We ran r²SCAN on CsCl-type MgPd and found that its density of states within about 0.4 eV of the Fermi level is 0.354 states/eV per atom.
We ran SevenNet-l3i5 (machine-learned potential) on tetragonal diplatinum silicide (remark: doubtful) and found that its volume is 16 Å³ per atom. Experiment gives Pt2Si (I4/mmm) a volume of 15.49 Å³/atom (diffraction).
When Si3GeN4O2 (space group P1, no. 1) is calculated with LDA (remark: doubtful: it includes the strain energy of another functional's geometry), the formation energy is -1.8 eV per atom.
When an isolated sheet of Sn3S2Se4 (space group Cm, no. 8) (thickness of 2 layers) is calculated with r2SCAN+D3(BJ) (remark: doubtful), the electron affinity is 5.2 eV.
We ran GGA-PBEsol on a neutral Sc-on-In antisite in Sc2InAlN4 (space group P2/m) (32-atom cell, from the pure elements) and found that its formation energy is -4.6 eV.
When the (010) surface of BaNCSCl (space group P21/m) (9.2 Å film) is calculated with GGA-PBE, the calculated smallest direct gap is 4.114 eV.
We ran RPBE on SnO2 (tin dioxide) (space group P3121, no. 152) and found that its calculated smallest direct gap is 1.991 eV. Experimentally, SnO2 (P42/mnm) has a band gap of 3.6 eV (300 K, optical).
We ran r²SCAN on the (100) rutile titanium dioxide surface (space group P42/mnm, no. 136) (slab thickness = 4.6 Å) and found that its calculated smallest direct gap is 3.657 eV. Measurements on bulk TiO2 (rutile, P42/mnm) find a smallest direct gap of 3.2 eV.
We ran GGA-PBE on the (10-10) SrAs surface (space group P-62m, no. 189) (slab thickness = 21.4 Å) and found that its work function is 2.2 eV.
We ran MACE-MPA-0 (machine-learned potential) on La2Sc8AlInN12 (space group C2/m, no. 12) and found that its elastic Debye temperature is 620.5 K.
We ran PET-OMAD-S (machine-learned potential) on substitutional Sn on the Sb site (next to 3 Al and 1 In) in In4AlP3Sb2 (space group Cm, no. 8) (1-in-6 replacement) and found that its substitution energy is 1.1 eV.
We ran PBEsol+D3 on AgBiPCl (space group R3m, no. 160) and found that its bulk modulus is 65 GPa.